Compound	Symmetry	Functional	Cell length a [Å]	Unit-cell parameter b [Å]	c-axis lattice parameter [Å]	measured
CrSb2	Pnnm, orthorhombic	PBE+U	6.409	7.232	3.280	a = 6.034, b = 6.866, c = 3.266 Å (polycrystal, X-ray diffraction, on the paper's own axes)